We ran MACE-MPA-0 (machine-learned potential) on hexagonal Hf3GeN2 (space group P63/mmc) and found that its volume is 14.1 Å³/atom. We ran r2SCAN meta-GGA on tetragonal Pb2SnTiO6 (space group P4mm) and found that its volume is 13.3 Å³/atom. When tetragonal TaPd2Au (space group I4/mmm) is calculated with HSE06 hybrid DFT, the volume is 15.7 Å³/atom. We ran DFT (PBEsol) on C12H30I4N2 (space group C2/m) and found that its volume is 11.8 Å³/atom. Measurements on C12H30I4N2 (C2/m) find a volume of 11.72 Å³/atom (295 K, diffraction). We ran LAK on PbSO3 (space group P21/m) and found that its volume is 15.0 Å³/atom. As measured, PbSO3 (P21/m) has a volume of 14.77 Å³/atom (diffraction). When tetragonal ScHfP2 (space group P4/mmm) is calculated with DFT (PBEsol), the volume is 17.6 Å³/atom. We ran MACE-MPA-0 (machine-learned potential) on rhombohedral HfZr2Co9 (space group R-3m) (+1% biaxial strain in the (0001) plane) and found that its volume is 13.5 Å³/atom. We ran r²SCAN+rVV10 on monoclinic CdMg4Se3Te2 (space group Cm) and found that its volume is 29.1 Å³/atom. We ran SCAN+rVV10 on triclinic C18H4Cl4As4S4 (space group P-1) (at 1 GPa) and found that its volume is 14.7 Å³/atom. When PtCu4In (space group P-6m2) is calculated with DFT (PBEsol), the volume is 13.7 Å³/atom. We ran HSE06 hybrid DFT on tetragonal RuGe2 (space group I4/mcm) and found that its volume is 15.3 Å³/atom. When orthorhombic TiNi5 (space group Cmmm) is calculated with MEAM (force field), the volume is 11.6 Å³/atom. We ran HSE06 hybrid DFT on ScV2 (space group P6/mmm) (+1% biaxial strain in the (0001) plane) and found that its volume is 16.4 Å³/atom. When rhombohedral CdGaPTe (space group R3m) is calculated with PET-OMAD-S (machine-learned potential), the volume is 26.3 Å³/atom. We ran MS-PBEl on trigonal TiCo2IrSi5 (space group P3m1) (-1% biaxial strain in the (0001) plane) and found that its volume is 13.9 Å³/atom. When BaSrCo4O8 (space group P-3) (+1.5% uniaxial strain along [0001]) is calculated with DFT (PBEsol), the volume is 14.0 Å³/atom.